Calculated properties

Crystal, Symmetry, Method, Result, experiment
NaLiZnSiSe4, Pc, r²SCAN, ρ_calc 3.668 g cm⁻³; average nearest-neighbour interatomic distance 2.395 angstrom; lattice constant a 6.658 angstrom; b lattice parameter 6.975 angstrom; lattice parameter c 10.81 angstrom; conventional unit cell angle β 127.6 deg, -
ScHfAuZn, P4mm, GGA-PBEsol, ρ_calc 11.07 g cm⁻³; average nearest-neighbour interatomic distance 2.858 angstrom; lattice constant a 3.343 angstrom; lattice parameter c 6.516 angstrom; average distance from the Au site to its 8 nearest neighbors 2.893 angstrom, -
TiS2, Pbca, r²SCAN, ρ_calc 3.574 g cm⁻³; average nearest-neighbour interatomic distance 2.370 angstrom; lattice constant a 5.878 angstrom; b lattice parameter 11.63 angstrom; lattice parameter c 6.091 angstrom; average distance from the Ti site to its 7 nearest neighbors 2.505 angstrom, "TiS2 (C6, P-3m1): density 3.27 g/cm³"
MgNi2B2, I4/mmm, r²SCAN, ρ_calc 5.543 g cm⁻³; average nearest-neighbour interatomic distance 2.063 angstrom; lattice constant a 3.421 angstrom; lattice parameter c 8.361 angstrom; average distance from the Ni site to its 4 nearest neighbors 2.090 angstrom, -
CsSbBr6, R-3, r²SCAN, ρ_calc 4.220 g cm⁻³; average nearest-neighbour interatomic distance 2.735 angstrom; lattice constant a 10.36 angstrom; lattice parameter c 9.318 angstrom; mean distance between the Br site and its first-shell neighbors 2.585 angstrom, -
Fr3CsCuBr3, Amm2, r²SCAN, ρ_calc 4.456 g cm⁻³; average nearest-neighbour interatomic distance 3.687 angstrom; lattice constant a 5.255 angstrom; b lattice parameter 14.84 angstrom; lattice parameter c 10.56 angstrom; Fr–neighbour distance averaged over the 6 closest atoms 3.727 angstrom, -
La2Fe2Si2C, C2/m, r²SCAN, ρ_calc 6.113 g cm⁻³; average nearest-neighbour interatomic distance 2.193 angstrom; lattice constant a 10.93 angstrom; b lattice parameter 3.998 angstrom; lattice parameter c 7.110 angstrom; conventional unit cell angle β 126.8 deg, -
PtPdGe4, P4/mmm, GGA-PBEsol, ρ_calc 9.122 g cm⁻³; average nearest-neighbour interatomic distance 2.595 angstrom; lattice constant a 4.225 angstrom; lattice parameter c 6.038 angstrom; average distance from the Ge site to its 4 nearest neighbors 2.596 angstrom, -
Co2Al3, P-3m1, r²SCAN, ρ_calc 4.945 g cm⁻³; average nearest-neighbour interatomic distance 2.401 angstrom; lattice constant a 3.993 angstrom; lattice parameter c 4.835 angstrom; average distance from the Co site to its 11 nearest neighbors 2.515 angstrom, -
LaPtNiZn, R3m, r²SCAN, ρ_calc 9.726 g cm⁻³; average nearest-neighbour interatomic distance 2.605 angstrom; lattice constant a 4.301 angstrom; lattice parameter c 14.65 angstrom; average distance from the Pt site to its 10 nearest neighbors 2.801 angstrom, -
Mn4ZnGa3Ge4, Amm2, r²SCAN, ρ_calc 6.833 g cm⁻³; average nearest-neighbour interatomic distance 2.525 angstrom; lattice constant a 5.692 angstrom; b lattice parameter 5.687 angstrom; lattice parameter c 11.79 angstrom; Ga–neighbour distance averaged over the 9 closest atoms 2.721 angstrom, -
Li3SbSe4, I-42m, r²SCAN, ρ_calc 3.756 g cm⁻³; average nearest-neighbour interatomic distance 2.522 angstrom; lattice constant a 5.972 angstrom; lattice parameter c 11.37 angstrom; average distance from the Li site to its 4 nearest neighbors 2.562 angstrom, -
Ca2In4Si3Ge, Cm, GGA-PBEsol, ρ_calc 4.852 g cm⁻³; average nearest-neighbour interatomic distance 2.737 angstrom; lattice constant a 16.16 angstrom; b lattice parameter 4.400 angstrom; lattice parameter c 7.588 angstrom; conventional unit cell angle β 118.0 deg, -
PbWO4, Cmcm, r²SCAN, ρ_calc 9.053 g cm⁻³; average nearest-neighbour interatomic distance 1.995 angstrom; lattice constant a 3.878 angstrom; b lattice parameter 14.81 angstrom; lattice parameter c 5.813 angstrom; minimum distance from W to any other atom 1.873 angstrom, "PbWO4 (scheelite, I41/a): density 8.3 g/cm³ (single crystal)"
Mg3Sc2O6, R3m, r²SCAN, ρ_calc 3.221 g cm⁻³; average nearest-neighbour interatomic distance 1.982 angstrom; lattice constant a 3.349 angstrom; lattice parameter c 41.22 angstrom; mean distance between the Sc site and its first-shell neighbors 2.096 angstrom, -
Ni8SnGe, C2/m, r²SCAN, ρ_calc 8.614 g cm⁻³; average nearest-neighbour interatomic distance 2.401 angstrom; lattice constant a 6.913 angstrom; b lattice parameter 6.830 angstrom; lattice parameter c 5.660 angstrom; conventional unit cell angle β 107.6 deg, -
Mg2Pb2S3Se, R3m, HSE, ρ_calc 4.542 g cm⁻³; average nearest-neighbour interatomic distance 2.582 angstrom; lattice constant a 4.102 angstrom; lattice parameter c 48.03 angstrom; average distance from the Pb site to its 4 nearest neighbors 2.907 angstrom, -
AlB2-type VB2, -, r²SCAN, ρ_calc 5.181 g cm⁻³; average nearest-neighbour interatomic distance 1.912 angstrom; lattice constant a 2.985 angstrom; lattice parameter c 3.013 angstrom; V–neighbour distance averaged over the 12 closest atoms 2.289 angstrom, "density 5.1 g/cm³ (hexagonal, theoretical density), a = 2.997, c = 3.056 Å (powder, 300 K, X-ray diffraction)"
SiN, Pnnm, r²SCAN, ρ_calc 2.803 g cm⁻³; average nearest-neighbour interatomic distance 1.739 angstrom; lattice constant a 4.794 angstrom; b lattice parameter 7.210 angstrom; lattice parameter c 2.886 angstrom; average distance from the Si site to its 4 nearest neighbors 1.895 angstrom, "SiN (phase not stated): density 3.17 g/cm³ (silicocyanogen, (Si2N2)x)"
Au9InSb2, P-3m1, r²SCAN, ρ_calc 15.37 g cm⁻³; average nearest-neighbour interatomic distance 2.925 angstrom; lattice constant a 6.093 angstrom; lattice parameter c 7.162 angstrom; average distance from the Au site to its 12 nearest neighbors 3.006 angstrom, -
Pt3Cd, P-6m2, r²SCAN, ρ_calc 18.04 g cm⁻³; average nearest-neighbour interatomic distance 2.826 angstrom; lattice constant a 2.826 angstrom; lattice parameter c 9.288 angstrom; average distance from the Cd site to its 12 nearest neighbors 2.828 angstrom, -
BaSrZn, P4/mmm, r²SCAN, ρ_calc 3.955 g cm⁻³; average nearest-neighbour interatomic distance 3.437 angstrom; lattice constant a 4.057 angstrom; lattice parameter c 14.82 angstrom; average distance from the Sr site to its 5 nearest neighbors 3.472 angstrom, -
BiAsSeTe2, P2/m, r2SCAN+D3(BJ), ρ_calc 6.840 g cm⁻³; average nearest-neighbour interatomic distance 2.842 angstrom; lattice constant a 7.241 angstrom; b lattice parameter 4.126 angstrom; lattice parameter c 10.34 angstrom; conventional unit cell angle β 103.7 deg, -
RbBiIn2Cl6, R3, GGA-PBEsol, ρ_calc 3.536 g cm⁻³; average nearest-neighbour interatomic distance 2.843 angstrom; lattice constant a 7.797 angstrom; lattice parameter c 19.72 angstrom; average distance from the Bi site to its 6 nearest neighbors 2.720 angstrom, -
MgScZnNi, F-43m, r²SCAN, ρ_calc 5.011 g cm⁻³; average nearest-neighbour interatomic distance 2.750 angstrom; lattice constant a 6.352 angstrom; average distance from the Zn site to its 8 nearest neighbors 2.750 angstrom, -
AlInW2O8, P-3m1, HSE, ρ_calc 5.181 g cm⁻³; average nearest-neighbour interatomic distance 1.881 angstrom; lattice constant a 5.584 angstrom; lattice parameter c 7.567 angstrom; average distance from the Al site to its 6 nearest neighbors 1.890 angstrom, -
Cs3LuBrCl5, P1, r²SCAN, ρ_calc 3.580 g cm⁻³; average nearest-neighbour interatomic distance 2.857 angstrom; lattice constant a 7.620 angstrom; b lattice parameter 7.755 angstrom; lattice parameter c 8.404 angstrom; mean distance between the Cs site and its first-shell neighbors 3.580 angstrom, -
La4Ga4O4Se3S5, Pm, r²SCAN, ρ_calc 5.574 g cm⁻³; average nearest-neighbour interatomic distance 2.177 angstrom; lattice constant a 5.896 angstrom; b lattice parameter 5.618 angstrom; lattice parameter c 11.65 angstrom; conventional unit cell angle β 90.27 deg, -
Ca2MgCdO4, Cmmm, r²SCAN, ρ_calc 4.669 g cm⁻³; average nearest-neighbour interatomic distance 2.269 angstrom; lattice constant a 6.584 angstrom; b lattice parameter 9.261 angstrom; lattice parameter c 3.277 angstrom; Mg–neighbour distance averaged over the 6 closest atoms 2.229 angstrom, -
Cu2O, Fm-3m, r²SCAN, ρ_calc 7.199 g cm⁻³; average nearest-neighbour interatomic distance 2.205 angstrom; lattice constant a 5.092 angstrom; average distance from the Cu site to its 4 nearest neighbors 2.205 angstrom, "Cu2O (Cu2O type, Pn-3m): density 6.1 g/cm³ (293 K, X-ray density)"
AgCuZnSiSe4, I-4, HSE, ρ_calc 5.255 g cm⁻³; average nearest-neighbour interatomic distance 2.383 angstrom; lattice constant a 5.602 angstrom; lattice parameter c 11.70 angstrom; average distance from the Se site to its 4 nearest neighbors 2.467 angstrom, -
Be2Cd3SeS4, Cm, r²SCAN, ρ_calc 4.455 g cm⁻³; average nearest-neighbour interatomic distance 2.298 angstrom; lattice constant a 12.78 angstrom; b lattice parameter 3.837 angstrom; lattice parameter c 9.616 angstrom; conventional unit cell angle β 117.2 deg, -